DFT results

Measurements on Sr2ZnGe2O7 (P-421m) find a band gap of 4.31 eV (powder, 295 K, diffuse reflectance). When melilite-type Sr2ZnGe2O7 is calculated with HSE06, the calculated band gap E_g is 4.99 eV. When Ag16Ga7Al8SbS32 [P1] (no spin) is calculated with r2SCANh, the calculated band gap E_g is 2.18 eV. We ran HSE06 on CdBe2Se3 [Fdd2, No. 43] and found that its calculated band gap E_g is 3.36 eV. We ran HSE06 on Sc3Ga5O12 [Ia-3d, No. 230] and found that its calculated band gap E_g is 5.45 eV. We ran HSE06 on Ba2CdTe3 [Pnma, No. 62] and found that its calculated band gap E_g is 2.20 eV. We ran HSE06 on strontium zinc tantalate (Sr3ZnTa2O9) [P-3m1, No. 164] and found that its calculated band gap E_g is 5.00 eV. In the lab, Cd0.2Zn0.8Se (alloy, zincblende, F-43m) shows a band gap of 2.37 eV (film, 300 K, spectroscopic ellipsometry). We ran G0W0 with spin-orbit coupling on CdZn4Se5 [I-4m2, No. 119] and found that its calculated band gap E_g is 2.32 eV. When double perovskite Ca2MgTeO6 is calculated with HSE06, the calculated band gap E_g is 5.26 eV. When SrSnO2 [Pmmn, No. 59] is calculated with HSE06+D3, the calculated band gap E_g is 1.78 eV. When TaMoB [Cmcm, No. 63] is calculated with r²SCAN, the calculated band gap E_g is 0.00 eV. When Ga2SeS2 [I41md, No. 109] is calculated with HSE06, the calculated band gap E_g is 3.51 eV. We ran HSE06 on Zr15OsO32 [P1, No. 1] and found that its calculated band gap E_g is 2.08 eV. When Sr3Ag4Ga4 [Immm, No. 71] is calculated with r²SCAN, the calculated band gap E_g is 0.00 eV. We ran r2SCAN+U on CuCrSbO6 [P42nm, No. 102] and found that its calculated band gap E_g is 0.27 eV. When magnesium indium selenide (MgIn2Se4) [R-3m, No. 166] is calculated with DD-r2SCANH with spin-orbit coupling, the calculated band gap E_g is 1.58 eV. When Sr2Pt4SiAs2 [I-4m2] is calculated with r²SCAN, the calculated band gap E_g is 0.00 eV. When MgZn2S3 [Cmc21, No. 36] is calculated with DD-r2SCANH with spin-orbit coupling, the calculated band gap E_g is 4.58 eV. We ran HSE06 with spin-orbit coupling on AgPbSbTe3 [P3m1] and found that its calculated band gap E_g is 0.16 eV. When Ba8Ta7WO16N8 [P4mm] is calculated with r2SCANh, the calculated band gap E_g is 0.89 eV. When Cu8Zn7Mo12O48 [P1, No. 1] is calculated with TASK, the calculated band gap E_g is 0.00 eV. We ran r²SCAN on Sc3MoN4 [P2/c] and found that its calculated band gap E_g is 0.49 eV. When ScAl7V24O72 [P-1, No. 2] is calculated with HSE06, the calculated band gap E_g is 3.92 eV. When BaZnOS (Cmcm) is measured, the optical gap is 3.9 eV (give or take 0.3, at an unstated temperature, by diffuse-reflectance spectroscopy). When BaZnOS [Cmcm] is calculated with DD-r2SCANH with spin-orbit coupling, the calculated band gap E_g is 4.05 eV. We ran HSE06 on LaGdO2 [I41/amd, No. 141] and found that its calculated band gap E_g is 0.00 eV.